First-principles data

Compound; Space group; Case; Method; Calculated direct gap Eg,dir [eV]; expt.
MoReS4; Cm; sheet, 1 layer; vdW-DF2; 0.599; -
hexagonal AuAgBa2As2; P-6m2; (11-20) facet, slab thickness = 6.8 Å; HSE06; 0.484; -
orthorhombic GeO2 (germanium(IV) oxide); Pna21; (100) facet, slab thickness = 5.2 Å; HSEsol; 5.488; bulk GeO2 (rutile, P42/mnm): band gap 4.68 eV
monoclinic GaInS2; C2/c; (100) facet, slab thickness = 11.7 Å; HSE06; 0.469; -
rhombohedral CuLi3Cl4; R3m; -; HSE06; 3.660; -
Al2PAs; -; (110) film, about 8 Å thick; HISS+SOC; 2.494; -
zinc-blende beryllium monoxide; -; -; PBEsol; 7.417; BeO (wurtzite, P63mc): band gap 10.6 eV
Ge; P43212; (100) surface, 14.8 Å film, hydrogen-capped; PBEsol; 0.884; -